DFT results

Crystal & Symmetry & Theory & Result & experimental value \\
\hline
LaGaOS2 & Pbcm & HSE06 hybrid DFT & calculated least direct gap 3.06 eV & band gap 3.0 eV (diffuse reflectance) \\
ordered CuTe0.25S0.75 & Pmn21, no. 31 & r2SCAN+rVV10 & density 5.34 g/cm³; energy above competing phases 40 meV/atom; cohesive energy 3.73 eV/atom; states at Fermi level 0.68 per eV per atom & - \\